compound & symmetry & system & lab value & theory & remark & result \\
\hline
K$_{2}$RbP & Fm-3m & - & - & PET-MAD-S 1.6 (machine-learned potential) & - & formation energy -0.31 eV per atom \\
Mg$_{2}$NaCsAsP & Imm2 & - & - & DFT-LDA & - & mixing enthalpy with respect to P4mm CsNaMg$_{2}$P$_{2}$ and P4mm CsNaMg$_{2}$As$_{2}$ 1.383 meV per atom \\
Ca2Cu4SeO3 & Cm & - & - & GGA-PBEsol & - & minimum optical phonon frequency ω$_{min}$ at the Γ point (imaginary modes negative) 61.16 cm⁻¹ \\
Si$_{2}$C$_{3}$ & I-4m2 & - & - & revTPSS & - & calculated minimum direct band gap 1.448 eV \\
rutile PbO$_{2}$ & - & +1.5% biaxial strain in the (110) plane & unstrained PbO2 (P42/mnm): highest zone-centre phonon 653 cm⁻¹ (Raman) & r2SCAN meta-GGA & without LO-TO splitting & highest-frequency Γ mode without LO–TO splitting 616 cm⁻¹ \\
SnRh$_{3}$ & I4/mmm & -1% biaxial strain in the (100) plane & - & r2SCAN meta-GGA & - & density of states within about 0.2 eV of the Fermi energy 1.278 states/eV per atom; ⟨v$_{F}$⟩ 2.128 10⁵ m/s; strain energy 2.939 meV per atom; avg. in-plane stress (+ = tension) -3.169 GPa \\
Cu$_{2}$PdLa & R3m & - & - & r2SCAN meta-GGA & - & minimum optical phonon frequency ω$_{min}$ at the Γ point (imaginary modes negative) 70.14 cm⁻¹ \\
Cu2CdSnSe3Te & Cm & -1% biaxial strain in the (010) plane & - & PET-OMAD-S+D3(BJ) (machine-learned potential) & - & strain energy 1.425 meV per atom; avg. in-plane stress (+ = tension) -0.956 GPa \\
PbRbSbBr$_{5}$Cl & P1 & - & - & r2SCAN meta-GGA & - & volume per atom 40.0 Å³ per atom \\
Na2SnTeO6 & R3 & +2% uniaxial strain along [0001] & - & DD-RSH-CAM & - & calculated minimum direct band gap 6.658 eV \\
Y$_{2}$SrF$_{8}$ & C2/m & -0.5% uniaxial strain along [001] & - & GGA-PBEsol & - & strain energy 0.138 meV per atom; σ (uniaxial, tension positive) -0.682 GPa \\
β-Ga$_{2}$O$_{3}$ & - & -0.8% uniaxial strain along [100] & unstrained Ga2O3 (β, C2/m): thermal conductivity 21 W/(m K) & GGA-PBEsol & - & minimum optical phonon frequency ω$_{min}$ at the Γ point (imaginary modes negative) 105.6 cm⁻¹; average lattice thermal conductivity at 300 K 16.11 W/(m K); orientation-averaged phonon thermal conductivity at 300 K for isotopically pure material 16.26 W/(m K) \\
BaSr2Ca2O5 & C2/m & - & - & rigid-ion Morse (force field) & - & volume per atom 16.2 Å³ per atom \\
CoLaBN & P4/nmm & - & - & GGA-PBEsol & - & single-crystal elastic constant C44 70.18 GPa; VRH Poisson's ratio 0.307; polycrystalline longitudinal sound velocity 6.183 km s⁻¹; transverse elastic wave velocity in the polycrystal 3.263 km s⁻¹; θ$_{D}$ from the mean sound velocity 468.5 K \\
YCe$_{3}$O & Pm-3m & at 0.5 GPa & - & AM05 & - & calculated VBM–CBM gap 0.00 eV \\
PbSi$_{5}$ & C2/m & +2.4% biaxial strain in the (001) plane, other dimensions held & - & GGA-PBEsol & without LO-TO splitting & highest-frequency Γ mode without LO–TO splitting 469 cm⁻¹ \\